Computed values

When AgGaGeSe4 (I-4) is calculated with r2SCAN meta-GGA, the magnetic moment per atom is 0.00 μB per atom.
When Ni2Ge3O8 (C2/m) is calculated with r2SCAN+U, the magnetic moment per atom is 0.00 μB per atom.
We ran r2SCAN meta-GGA on A-site-ordered perovskite BaLaCo2O6 (P4/mmm) and found that its magnetic moment per atom is 0.47 μB per atom. When BaLaCo2O6 (P4/mmm) is measured, the saturation moment per atom is 0.4 μB (5 K, SQUID magnetometry).
We ran r2SCANh on Ti3GeO8 (Amm2) and found that its magnetic moment per atom is 0.00 μB per atom.
We ran r2SCAN+D4 on MoTeSe (P-3m1) and found that its magnetic moment per atom is 0.00 μB per atom.
We ran r2SCAN meta-GGA on Tl5Cu4S4 (I4/m) and found that its magnetic moment per atom is 0.00 μB per atom.
We ran r2SCAN meta-GGA on ordered ScMg0.5Zn1.5 (P4/mmm) and found that its magnetic moment per atom is 0.00 μB per atom.
When Ni2MnTi3(PO4)6 (R3) is calculated with r2SCAN+U, the magnetic moment per atom is 0.00 μB per atom.
We ran r2SCAN+rVV10 on CsCeCuS3 (Cmcm) and found that its magnetic moment per atom is 0.00 μB per atom.
When Al6C3N2 (R-3m) is calculated with r2SCAN+rVV10, the magnetic moment per atom is 0.00 μB per atom.
We ran HSE06 hybrid DFT on orthorhombic SrBi2Nb2O9 and found that its magnetic moment per atom is 0.00 μB per atom.
When MgScCrS4 (Imma) is calculated with r2SCAN meta-GGA, the magnetic moment per atom is 0.00 μB per atom.
When Ca2ZrTiSi2O10 (P-1) is calculated with PBE0, the magnetic moment per atom is 0.00 μB per atom.
When rhombohedral Y2Co17 is calculated with r2SCAN meta-GGA, the magnetic moment per atom is 1.51 μB per atom. In experiments on it, the saturation moment per atom is 1.42 μB (Th2Zn17 type).
We ran r2SCAN meta-GGA on Sc10As3Te3 (P-62m) and found that its magnetic moment per atom is 0.00 μB per atom.
We ran vdW-DF-cx on ScIn2Se4 (R-3m) and found that its magnetic moment per atom is 0.00 μB per atom.
We ran r2SCAN meta-GGA on MgZn2O3 (Cmc21) and found that its magnetic moment per atom is 0.00 μB per atom.
When BaAs3 (C2/m) is calculated with r2SCAN meta-GGA, the magnetic moment per atom is 0.00 μB per atom.
When Sr3Al2N4 (Pnna) is calculated with r2SCAN meta-GGA, the magnetic moment per atom is 0.00 μB per atom.
We ran r2SCAN meta-GGA on Ti3Ni4Zn (R-3m) (remark: the magnetic order is undecided) and found that its magnetic moment per atom is 0.00 μB per atom.
When TiS2 (R-3m) is calculated with optB86b-vdW, the magnetic moment per atom is 0.00 μB per atom.
When Cu2TiTe3 (C2/m) is calculated with rev-vdW-DF2, the magnetic moment per atom is 0.00 μB per atom.
When Sn2TeI2 (R-3m) is calculated with HSE06+D3, the magnetic moment per atom is 0.00 μB per atom.
When Na2Ca3I8 (C2/m) is calculated with HSE06 hybrid DFT, the magnetic moment per atom is 0.00 μB per atom.
When Ag2AlBSe4 (I-4) is calculated with r2SCAN+rVV10, the magnetic moment per atom is 0.00 μB per atom.
When ZrTaN2 (P4/mmm) is calculated with r2SCAN meta-GGA, the magnetic moment per atom is 0.00 μB per atom.
We ran r2SCAN+U+rVV10 on BaCoO2 (P3121) and found that its magnetic moment per atom is 0.00 μB per atom.
When B2 TiAl (Pm-3m) is calculated with r2SCAN meta-GGA, the magnetic moment per atom is 0.00 μB per atom.
We ran r2SCAN+rVV10 on ordered SiSe0.5S0.5 (P21/m) and found that its magnetic moment per atom is 0.00 μB per atom.
When NaInGe2O6 (C2/c) is calculated with r2SCAN+rVV10, the magnetic moment per atom is 0.00 μB per atom.
We ran r2SCAN meta-GGA on NiRhB (Pnma) and found that its magnetic moment per atom is 0.00 μB per atom.
When BaIn2Bi (Cmcm) is calculated with r2SCAN+rVV10, the magnetic moment per atom is 0.00 μB per atom.